Experiment gives unstrained Fe (Im-3m) a saturation moment per atom of 2.22 μB (ground state). We ran DFT-LDA on alpha-iron (-2.4% strain along the [111] axis, no transverse cell relaxation) and found that its net magnetization is 1.99 μB per atom.
Measurements on unstrained MnCoGe (Pnma) find a saturation moment per atom of 1.387 μB (polycrystal, 5 K, SQUID magnetometry). We ran r²SCAN on MnCoGe [Pnma] (+3.38% shear strain between [100] and [001]) and found that its net magnetization is 1.32 μB per atom.